{"compound": "Sc4ZrFe5", "space_group": "P4/mmm", "system": "at 2 GPa", "method": "DFT-r2SCAN", "remark": "doubtful: the cell's symmetry or starting geometry may have kept it from a lower structure", "lattice parameter a [Å]": 3.133, "unit-cell edge length c [Å]": 16.82, "density ρ [g/cm³]": 5.535, "mean NN distance [Å]": 2.772, "shortest Sc–neighbor distance in the first coordination shell [Å]": 2.777, "maximum first-shell bond length around scandium [Å]": 2.808}
{"compound": "Co₂AlSi₂", "space_group": "P-3m1", "method": "DFT-r2SCAN", "lattice parameter a [Å]": 3.891, "unit-cell edge length c [Å]": 4.583, "density ρ [g/cm³]": 5.554, "mean NN distance [Å]": 2.270, "shortest Co–neighbor distance in the first coordination shell [Å]": 2.246, "maximum first-shell bond length around cobalt [Å]": 2.693}
{"compound": "Pt₃Mn₄", "space_group": "R3", "system": "under 10 GPa pressure", "method": "DFT-PBEsol", "remark": "not the ground state; doubtful: the cells may be in different spin or electronic states, so their differences needn't come from the stated change", "lattice parameter a [Å]": 6.826, "unit-cell edge length c [Å]": 6.378, "density ρ [g/cm³]": 15.58, "mean NN distance [Å]": 2.459, "shortest Pt–neighbor distance in the first coordination shell [Å]": 2.515, "maximum first-shell bond length around platinum [Å]": 2.754}
{"compound": "La₂Ni₄CuSi₃", "space_group": "P-4m2", "method": "DFT-r2SCAN", "lattice parameter a [Å]": 4.116, "unit-cell edge length c [Å]": 9.489, "density ρ [g/cm³]": 6.821, "mean NN distance [Å]": 2.520, "shortest Cu–neighbor distance in the first coordination shell [Å]": 2.394, "maximum first-shell bond length around copper [Å]": 2.394}
{"compound": "Sc₃As₂Se", "space_group": "C2/m", "system": "atomic ordering with Immm symmetry", "method": "DFT-r2SCAN", "lattice parameter a [Å]": 6.702, "lattice constant b [Å]": 11.63, "unit-cell edge length c [Å]": 3.872, "density ρ [g/cm³]": 4.901, "mean NN distance [Å]": 2.707}
{"compound": "CBrN", "space_group": "P4/nmm", "system": "at 1.5 GPa", "expt.": "CBrN (Pmmn) at ambient pressure: density 2.015 g/cm³ (293 K)", "method": "HSE06+D3", "lattice parameter a [Å]": 4.688, "unit-cell edge length c [Å]": 5.704, "density ρ [g/cm³]": 2.807, "mean NN distance [Å]": 1.361, "shortest C–neighbor distance in the first coordination shell [Å]": 1.156, "maximum first-shell bond length around carbon [Å]": 1.156}
{"compound": "Mn₄Fe₃Al", "space_group": "Immm", "method": "DFT-PBEsol", "remark": "doubtful", "lattice parameter a [Å]": 3.886, "lattice constant b [Å]": 3.914, "unit-cell edge length c [Å]": 11.47, "density ρ [g/cm³]": 7.886, "mean NN distance [Å]": 2.380}
{"compound": "La2Y3PdPt", "space_group": "P-1", "system": "+0.75% biaxial strain in the (001) plane", "method": "DFT-r2SCAN", "lattice parameter a [Å]": 6.700, "lattice constant b [Å]": 7.596, "unit-cell edge length c [Å]": 8.718, "density ρ [g/cm³]": 6.982, "mean NN distance [Å]": 2.932, "shortest Y–neighbor distance in the first coordination shell [Å]": 2.855}
{"compound": "Sc₂CoAs", "space_group": "Amm2", "system": "+1.2% (010) biaxial strain", "method": "DFT-r2SCAN", "lattice parameter a [Å]": 3.931, "lattice constant b [Å]": 3.549, "unit-cell edge length c [Å]": 10.04, "density ρ [g/cm³]": 5.306, "mean NN distance [Å]": 2.618, "shortest As–neighbor distance in the first coordination shell [Å]": 2.516}
{"compound": "C24H12", "space_group": "P21/c", "system": "at 2 GPa", "expt.": "C24H12 (P21/c): a = 10.085, b = 4.691 Å (single crystal, 295 K, single-crystal X-ray diffraction, on the paper's own axes)", "method": "HSE06+D3", "lattice parameter a [Å]": 9.661, "lattice constant b [Å]": 4.561, "unit-cell edge length c [Å]": 15.10, "density ρ [g/cm³]": 1.599, "mean NN distance [Å]": 1.190, "shortest C–neighbor distance in the first coordination shell [Å]": 1.078}
{"compound": "Ga₅NPAs₃", "space_group": "P1", "system": "Cm-type order, 37% pairs of dissimilar atoms", "method": "DFT-HSE06", "lattice parameter a [Å]": 3.829, "lattice constant b [Å]": 6.596, "unit-cell edge length c [Å]": 8.488, "density ρ [g/cm³]": 5.243, "mean NN distance [Å]": 2.243}
{"compound": "Fe3Al2", "space_group": "Fdd2", "system": "-0.8% biaxial strain in the (010) plane", "method": "DFT-PBEsol", "lattice parameter a [Å]": 8.488, "lattice constant b [Å]": 12.32, "unit-cell edge length c [Å]": 4.568, "density ρ [g/cm³]": 6.158, "mean NN distance [Å]": 2.435, "shortest Al–neighbor distance in the first coordination shell [Å]": 2.459}
{"compound": "PtSi₄", "space_group": "Ccce", "method": "DFT-r2SCAN", "lattice parameter a [Å]": 5.546, "lattice constant b [Å]": 9.916, "unit-cell edge length c [Å]": 5.561, "density ρ [g/cm³]": 6.677, "mean NN distance [Å]": 2.445, "shortest Pt–neighbor distance in the first coordination shell [Å]": 2.479}
{"compound": "C₂₆H₁₂Br₄FeO₂S₁₂", "space_group": "C2/c", "expt.": "a = 39.69, b = 7.01, c = 13.14 Å (296.1 K, X-ray diffraction, on the paper's own axes)", "method": "r2SCAN+D3(BJ)", "lattice parameter a [Å]": 39.48, "lattice constant b [Å]": 6.905, "unit-cell edge length c [Å]": 13.03, "density ρ [g/cm³]": 2.162, "mean NN distance [Å]": 1.402, "lattice angle β of the conventional cell [degrees]": 105.0}
{"compound": "BaMgLa₂O₅", "space_group": "Immm", "method": "DFT-r2SCAN", "lattice parameter a [Å]": 3.887, "lattice constant b [Å]": 6.047, "unit-cell edge length c [Å]": 11.88, "density ρ [g/cm³]": 6.176, "mean NN distance [Å]": 2.291}
{"compound": "NaFeAlH₆", "space_group": "P312", "system": "+1.5% (0001) biaxial strain", "method": "DFT-HSE06", "lattice parameter a [Å]": 4.349, "unit-cell edge length c [Å]": 5.031, "density ρ [g/cm³]": 2.254, "mean NN distance [Å]": 1.693, "shortest Fe–neighbor distance in the first coordination shell [Å]": 1.604, "maximum first-shell bond length around iron [Å]": 1.604}
{"compound": "HfNbS3Te", "space_group": "P3m1", "method": "r2SCAN+rVV10", "lattice parameter a [Å]": 3.571, "unit-cell edge length c [Å]": 12.29, "density ρ [g/cm³]": 6.059, "mean NN distance [Å]": 2.564, "shortest Hf–neighbor distance in the first coordination shell [Å]": 2.487, "maximum first-shell bond length around hafnium [Å]": 2.487}
{"compound": "Mn₃Pd₄In", "space_group": "I4/mmm", "system": "under 8 GPa pressure", "method": "DFT-PBEsol", "remark": "not the ground state", "lattice parameter a [Å]": 4.021, "density ρ [g/cm³]": 10.25, "mean NN distance [Å]": 2.648, "shortest In–neighbor distance in the first coordination shell [Å]": 2.719, "maximum first-shell bond length around indium [Å]": 2.844, "ΔV/V0 [%]": -4.754}
{"compound": "K₃BP₂", "space_group": "C2/c", "expt.": "a = 9.362, b = 8.894, c = 9.013 Å (on the paper's own axes); K3BP2 (monoclinic): density 1.802 g/cm³ (single crystal, X-ray density)", "method": "DFT-r2SCAN", "lattice parameter a [Å]": 9.336, "lattice constant b [Å]": 8.864, "unit-cell edge length c [Å]": 9.019, "density ρ [g/cm³]": 1.815, "mean NN distance [Å]": 2.449, "lattice angle β of the conventional cell [degrees]": 111.3}
{"compound": "YLuNi₂In₄", "space_group": "Amm2", "method": "DFT-r2SCAN", "lattice parameter a [Å]": 7.312, "lattice constant b [Å]": 4.275, "unit-cell edge length c [Å]": 10.35, "density ρ [g/cm³]": 8.630, "mean NN distance [Å]": 2.708}
{"compound": "Nb₄Mo₈IrRh₃", "space_group": "Cm", "system": "-1.5% (001) biaxial strain", "method": "DFT-r2SCAN", "lattice parameter a [Å]": 9.902, "lattice constant b [Å]": 9.871, "unit-cell edge length c [Å]": 7.061, "density ρ [g/cm³]": 10.97, "mean NN distance [Å]": 2.550, "shortest Mo–neighbor distance in the first coordination shell [Å]": 2.458}
{"compound": "Sr₂ScPt₄Ga₃", "space_group": "P-4m2", "method": "DFT-PBEsol", "lattice parameter a [Å]": 4.193, "unit-cell edge length c [Å]": 11.24, "density ρ [g/cm³]": 10.16, "mean NN distance [Å]": 2.703}
{"compound": "B₇NP₆", "space_group": "I-4m2", "method": "DFT-r2SCAN", "lattice parameter a [Å]": 3.130, "unit-cell edge length c [Å]": 30.83, "density ρ [g/cm³]": 3.029, "mean NN distance [Å]": 1.904, "shortest B–neighbor distance in the first coordination shell [Å]": 1.783, "maximum first-shell bond length around boron [Å]": 1.938}
{"compound": "Pd₃PtTe₆", "space_group": "R3m", "method": "DFT-PBEsol", "lattice parameter a [Å]": 4.021, "unit-cell edge length c [Å]": 49.56, "density ρ [g/cm³]": 9.189, "mean NN distance [Å]": 2.657}
{"compound": "Cu₃AuS₂", "space_group": "R32", "system": "+1.5% strain applied along the [0001] axis", "method": "DFT-r2SCAN", "lattice parameter a [Å]": 6.911, "unit-cell edge length c [Å]": 8.286, "density ρ [g/cm³]": 6.566, "mean NN distance [Å]": 2.186, "shortest S–neighbor distance in the first coordination shell [Å]": 2.160, "maximum first-shell bond length around sulfur [Å]": 2.313}
{"compound": "Sc₃GaAl₂N₆", "space_group": "Cm", "system": "+0.8% strain applied along the [001] axis", "method": "DFT-r2SCAN", "lattice parameter a [Å]": 11.39, "lattice constant b [Å]": 3.346, "unit-cell edge length c [Å]": 7.759, "density ρ [g/cm³]": 3.872, "mean NN distance [Å]": 1.965, "shortest Sc–neighbor distance in the first coordination shell [Å]": 2.033}
{"compound": "NbGeO₄", "space_group": "Cmmm", "system": "-1% (001) biaxial strain", "method": "DFT-r2SCAN", "lattice parameter a [Å]": 6.481, "lattice constant b [Å]": 6.589, "unit-cell edge length c [Å]": 2.931, "density ρ [g/cm³]": 6.090, "mean NN distance [Å]": 1.902, "shortest Nb–neighbor distance in the first coordination shell [Å]": 1.999}
{"compound": "Ag₂CuPS₄", "space_group": "C2", "method": "DFT-HSE06", "lattice parameter a [Å]": 8.000, "lattice constant b [Å]": 10.13, "unit-cell edge length c [Å]": 5.654, "density ρ [g/cm³]": 4.496, "mean NN distance [Å]": 2.219}
{"compound": "W3MoGe2Si6", "space_group": "Pm", "method": "DFT-r2SCAN", "lattice parameter a [Å]": 4.563, "lattice constant b [Å]": 4.584, "unit-cell edge length c [Å]": 7.932, "density ρ [g/cm³]": 9.620, "mean NN distance [Å]": 2.591, "lattice angle β of the conventional cell [degrees]": 90.23}
{"compound": "C₁₆H₄I₄P₄", "space_group": "P-1", "system": "under 1.5 GPa pressure", "method": "r2SCAN+D3(BJ)", "lattice parameter a [Å]": 6.470, "lattice constant b [Å]": 6.526, "unit-cell edge length c [Å]": 11.19, "density ρ [g/cm³]": 3.162, "mean NN distance [Å]": 1.454, "average nearest-neighbor distance at the 2-coordinate P site [Å]": 1.742}
{"compound": "TiPtSe₂Te₂", "space_group": "P3m1", "system": "+1.5% strain applied along the [1-100] axis", "method": "r2SCAN+D3(BJ)", "lattice parameter a [Å]": 3.819, "unit-cell edge length c [Å]": 11.80, "density ρ [g/cm³]": 7.374, "mean NN distance [Å]": 2.609, "shortest Ti–neighbor distance in the first coordination shell [Å]": 2.561, "maximum first-shell bond length around titanium [Å]": 2.810}
{"compound": "TeAs2", "space_group": "P-3m1", "system": "at 1 GPa", "method": "r2SCAN+D3(BJ)", "lattice parameter a [Å]": 3.909, "unit-cell edge length c [Å]": 16.39, "density ρ [g/cm³]": 6.374, "mean NN distance [Å]": 2.707}